First-principles data

Task: estimate the DFT (PBEsol) result for tetragonal TaMoRu₃Co₃ (P4̄m2).
Answer: volume per atom 12.8 Å^3/atom

Task: estimate the DFT (r2SCAN) result for tetragonal LuScSi (I4/mmm).
Answer: volume per atom 21.8 Å^3/atom

Q: What does hybrid DFT (HSE06) give for Ca3Al2P4 (C2/c)?
A: The calculated bandgap energy is 1.94 eV.

Q: What does hybrid DFT (HSE06) give for tetragonal EuSi₂ (I4₁/amd)?
A: The volume per atom is 21.1 Å^3/atom.
Experimentally, EuSi2 (P6/mmm) has a volume of 21.24 Å³/atom (diffraction).

Q: What does DFT (LDA) give for trigonal ordered SnS₁.₅Te₀.₅ (P3m1)?
A: The heat of formation is -0.36 eV/atom.

Q: What does DFT (r2SCAN) give for CuAlF6 (P-3) (remark: doubtful)?
A: The maximum spin magnetic moment on a single atom is 1.135 μ_B and the energy difference ΔE with respect to the R3̄ ordered configuration is -23.92 meV atom⁻¹.

Q: What does DFT (PBEsol) give for tetragonal HfZrPt₁₂In₂ (I4/mmm) (+4.5% equibiaxial strain in (110))?
A: The volume per atom is 16.4 Å^3/atom.

Q: What does DFT (LDA) give for cubic C₄H₁₂Br₄FeP (F4̄3m) (at 1.5 GPa)?
A: The maximum spin magnetic moment on a single atom is 3.548 μ_B.

Task: estimate the DFT (PBEsol) result for tetragonal Mn₃FePt₄ (P4/mmm) (remark: not the ground state).
Answer: c44 112.0 GPa, VRH Poisson's ratio 0.318, longitudinal sound speed in the polycrystalline material 4.332 km s⁻¹, shear sound speed (polycrystalline) 2.237 km s⁻¹ and Debye temperature from elastic constants 308.6 K

Task: estimate the DFT (r2SCAN) result for monoclinic ordered Mo₀.₅W₀.₅Pt₂ (C2/m).
Answer: smallest first-neighbour distance of platinum 2.711 Å and longest Pt bond length in the first coordination shell 2.815 Å

Task: estimate the DFT (r2SCAN) result for tetragonal ordered Hf₀.₅Zr₀.₅O₂ (I4₁/a) (+1% equibiaxial strain in (001)).
Answer: calculated bandgap energy 4.63 eV

Task: estimate the r²SCAN+D3(BJ) result for InSb4Te7 (P-3m1).
Answer: unit cell dimension a 4.287 Å, c-axis lattice parameter 24.16 Å, D_calc 6.457 g/cm^3, mean NN distance 3.034 Å, smallest first-neighbour distance of tellurium 3.002 Å and longest Te bond length in the first coordination shell 3.173 Å